Computed values

ordered Si$_{0.5}$Ge$_{0.5}$ [I$\bar{4}$m2], +1% uniaxial strain parallel to [110] by HSE06@PBE → calculated smallest direct gap 1.075 eV
wurtzite gallium nitride by GW (G₀W₀@LDA) → calculated band gap 2.94 eV [observed: band gap 3.4 eV (bulk)]
B2 NiAl [Pm-3m], -2% uniaxial strain along [111] by PBE (remark: without LO-TO splitting) → highest zone-center phonon 320 cm-1
HfTiCN [P4/mmm] by r2SCAN → formation energy -1.58 eV/atom
wolframite indium tantalate by HSE06@PBE → calculated band gap 5.43 eV
Ba$_{2}$PTaO$_{6}$ [P4/mmm] by r2SCAN → formation energy -2.67 eV/atom
ordered Ta$_{0.5}$Nb$_{0.5}$WSe$_{4}$ [P$\bar{6}$m2] by LDA → volume 20.2 Å³/atom
Cd$_{5}$ZnP$_{2}$BiAs [Amm2] by PBEsol → formation energy 0.08 eV/atom
SnCs [Cmcm] by PBE (remark: doubtful: it includes the strain energy of another functional's geometry) → formation energy -0.20 eV/atom
B1 magnesium oxide, +3% uniaxial strain parallel to [111] by PBEsol+D3(BJ) → calculated band gap 4.35 eV [observed: unstrained MgO (Fm-3m): band gap 8.0 eV (probably optical gap)]
Ni$_{3}$PtGe$_{4}$ [Pmc2$_{1}$], +4.5% uniaxial strain parallel to [100] by r2SCAN → volume 14.2 Å³/atom
Ni$_{2}$Nd$_{2}$O$_{5}$ [Pbam] by PBE+U → formation energy -2.53 eV/atom
MgCdSe2 [P3m1] by PBEsol → bulk modulus 51 GPa
ordered PbHf$_{0.5}$Ti$_{0.5}$O$_{3}$ [Imm2] by B3LYP → calculated smallest direct gap 4.549 eV
zinc-blende aluminum arsenide, at the lattice parameters of GaAs by PBEsol → calculated band gap 1.33 eV [observed: unstrained AlAs (zincblende, F-43m): band gap 2.23 eV (0 K)]
Hf4Mo2BN [P-3m1] by PBEsol (remark: doubtful: it includes the strain energy of another functional's geometry) → formation energy -0.45 eV/atom
Al$_{3}$Ga$_{2}$In$_{2}$P$_{7}$ [I$\bar{4}$m2], -3% uniaxial deformation along [001], cell otherwise fixed by PBEsol → electron effective mass 0.34 m_e
BaPd$_{2}$SbBi [Pmm2] by WC → density of states within about 0.2 eV of the Fermi level 0.548 states/eV per atom
Hf$_{2}$TiSi$_{6}$ [C222] by PET-OMat-S (machine-learned potential) → bulk modulus 132 GPa
AlGa$_{2}$As$_{3}$ [P3m1], at the lattice parameters of Ga$_{2}$AlP$_{3}$ by PBE+D3(BJ) → calculated band gap 1.11 eV
MoW$_{2}$S$_{6}$, 2D form, biaxial in-plane strain ε = +1% by PBEsol → electron effective mass 0.35 m_e
WMo2Si6 [C222], +0.5% biaxial strain in the (010) plane by PBEsol → longest distance from Si to its first shell of neighbours 2.680 Å, strain normal to the (010) plane -0.238 %
ordered Ge$_{0.25}$Si$_{0.75}$C [Cm] by PBEsol → electron effective mass 0.36 m_e
calcite-type gallium borate, -1% uniaxial strain parallel to [1$\bar{1}$00] by PET-OMAD-S (machine-learned potential) → volume 8.6 Å³/atom [observed: unstrained GaBO3 (R-3c): volume 8.53 Å³/atom (100 K, diffraction)]